Calculated properties

Crystal; Symmetry; System; Theory; Remark; Result; experiment
TaWMo; I4mm; neutral Mo-on-Ta antisite, 27-atom cell, from the pure elements; PET-OMat-S (machine-learned potential); -; formation energy 0.34 eV; -
orthorhombic nickel germanide(001) surface; Pnma; 5.7 Å slab; PBEsol; -; γ_surf 1.62 J m-2; -
Ni2GeSi; P21; (100) surface, 9.3 Å film; PBE; -; "mean nearest-neighbour (NN) spacing 2.354 angstrom; film thickness measured between the outermost atomic centers 8.193 angstrom; shortest interatomic distance 2.270 angstrom"; -
rubidium niobate (RbNbO₃); P4mm; -; PBE; -; "length of lattice vector a 3.841 angstrom; length of lattice vector c 5.735 angstrom; mass per unit volume 4.444 g/cm³; mean nearest-neighbour (NN) spacing 2.097 angstrom; average nearest-neighbor distance around Nb (CN = 5) 1.945 angstrom"; -
KNi₂Se₂(101) surface; I4/mmm; 7.4 Å slab; r2SCAN; -; E_vac − EF 4.01 eV; -
ZrTiN2; Cmmm; neutral N vacancy (site 2 of 4), 32-atom cell; r2SCAN; -; "mean outward NN displacement Δr around the defect 0.052 angstrom; displacement d_max of the most displaced host atom 0.103 angstrom"; -
KSnAs; P6₃mc; Sn-site Bi, 1 out of 8; r2SCAN; -; "length of lattice vector a 4.179 angstrom; length of lattice vector c 12.79 angstrom; average of the 3 shortest interatomic distances from the doping site 2.803 angstrom; change in average atomic volume 1.772 %"; -
thortveitite-type Mg2As2O7; C2/m; (110) surface, 15.3 Å film; HSE06@PBE; -; electron affinity 3.58 eV; -
gallium antimonide (GaSb); -; (100) surface slab, ca. 11 Å thick, outermost antimony exchanged for arsenic; LDA; -; density of states within about 0.2 eV of the Fermi energy 0.437 states/eV per atom; -
NbSi₃C₄; P3m1; neutral antisite Si on the Nb sublattice, 32-atom simulation cell, with respect to the elemental phases; PBEsol; -; formation energy -0.91 eV; -
ordered CoNiGe₀.₅Si₁.₅; Amm2; -; PBEsol; -; V/N 11.5 Å³/atom; -
B2 TiZn; Pm-3m; (110) surface, 6.6 Å film; PBE; -; E_vac − EF 3.69 eV; -
ordered In₀.₂₅Ga₀.₇₅P₀.₅Sb₀.₅; Cm; -; SevenNet-0 (machine-learned potential); -; V/N 26.4 Å³/atom; -
NbTi₃Si₄; Pmmm; neutral Si vacancy (site 2 of 2), 32-atom supercell; PBE; -; density of states within about 0.4 eV of the Fermi energy 0.654 states/eV per atom; -
ThCr2Si2-type LaIr₂Si₂; -; -; r2SCAN; doubtful: it includes the strain energy of another functional's geometry; ΔHf -1.14 eV per atom; -
marcasite-type ruthenium ditelluride(100) surface; -; 13.4 Å slab; PBE; -; E_vac − EF 4.49 eV; -
KLaO₂; R-3m; La-site Ba, 1 out of 7; PBE; -; "calculated width of the largest electronic gap close to EF 3.860 eV; calculated energy of the lowest unoccupied state relative to the highest occupied state 0.000 eV"; -
PtPdSe₃S; P2₁; S-site Cl, 1 out of 4; LDA; -; calculated energy of the lowest unoccupied state relative to the highest occupied state 0.000 eV; -
ScCu₂N₂Cl; P-6m2; -; LDA; doubtful: the average over energy may be far from the value at the Fermi level itself, and can even change the other way; density of states within about 0.4 eV of the Fermi energy 0.773 states/eV per atom; -
NiCu; P-6m2; (11-20) surface, 7.4 Å film; PBE; -; magnetic moment per atom 0.18 μB per atom; -
FeNiP₄; P2/m; -; PBEsol; -; shortest interatomic distance 2.190 angstrom; -
W2Nb2AsP3; Fmm2; neutral W-on-Nb antisite, 24-atom cell; r²SCAN+SOC; -; density of states within about 0.4 eV of the Fermi energy 0.397 states/eV per atom; -
CoPtAuCu; Pmm2; -; PBE; -; magnetic moment per atom 0.58 μB per atom; -
LaGaSe3; R3c; -; HSE06; -; calculated E_gap 2.67 eV; -
Au₂InSnSb₂(11-20) surface; R3m; 4.8 Å slab; PBE; -; γ_surf 0.34 J m-2; -
SrTe; -; (001) film, about 13 Å thick, with Ca for the outermost Sr; HSE06@PBE; -; calculated E_gap 2.72 eV; -
L12 YIn₃(111) surface; -; 5.3 Å slab; PBEsol; -; E_vac − EF 3.59 eV; -
orthorhombic magnesium silicon nitride(010) surface; -; 12.9 Å slab; PBE0@PBE; -; calculated E_gap 5.03 eV; bulk MgSiN2 (Pna21): band gap 5.6 eV (X-ray emission and absorption)
rock-salt niobium carbide; -; C-site O, 1 out of 16; PBEsol; -; density of states within about 0.4 eV of the Fermi energy 0.339 states/eV per atom; -
Sb₃GaSe₄Te₂; Cm; nanosheet, 2 monolayers; LDA; doubtful; E_vac − EF 5.01 eV; -
Mn2CoNi; P4/mmm; -; PET-OMat-S (machine-learned potential); without LO-TO splitting; top zone-centre optical mode 264 1/cm; -
WSSe; P-3m1; with +1.5% equibiaxial strain parallel to (0001) in the ordered crystal's frame; PBE+D3(BJ); -; "calculated width of the largest electronic gap close to EF 0.720 eV; calculated energy of the lowest unoccupied state relative to the highest occupied state 0.720 eV"; WSSe (P3m1): optical gap 1.89 eV (film, 1 layer, 4 K, reflectance contrast and photoluminescence)